First-principles data

Within PET-MAD-S 1.6 (machine-learned potential), CsF₆GeLi (P312, #149) is found to have a C44 of 14.21 GPa, a Poisson's ratio (Voigt–Reuss–Hill average) of 0.302, a polycrystalline longitudinal sound velocity of 3.611 km s⁻¹, a polycrystalline transverse sound velocity of 1.925 km s⁻¹ and a Debye temperature from elastic constants of 250.8 K. CsKP2O4 (C2) was studied in DFT-PBEsol (remark: doubtful: two programs disagree under PBEsol), where its formation enthalpy equals -1.75 eV atom⁻¹. Within DFT-r2SCAN, AuBr₂Cs₃ (I4/mmm, #139) is found to have a directional harmonic mean hole mass ⟨1/mh*⟩⁻¹ of 0.975 m₀. Within BLYP, hexagonal OZr is found to have a lowest Γ-point phonon frequency excluding acoustic modes (imaginary reported as negative) of 171.5 cm⁻¹. Within DFT-r2SCAN, hawleyite (CdS) (-0.5% [001] uniaxial strain) is found to have a volume of 25.4 Å³ per atom. Experimentally, unstrained CdS (F-43m) has a volume of 24.81 Å³/atom (diffraction). Within PET-OMat-S (machine-learned potential), CSiSn (Imm2, #44) is found to have a bulk modulus of 100 GPa. BiHgInSe (R3m, #160) was studied in DFT (LDA), where its volume equals 32.2 Å³ per atom. ZrNbN2 (P4/mmm) was studied in optB88-vdW, where its density of states N(E) averaged over approximately EF ± 0.4 eV equals 0.471 states/eV per atom.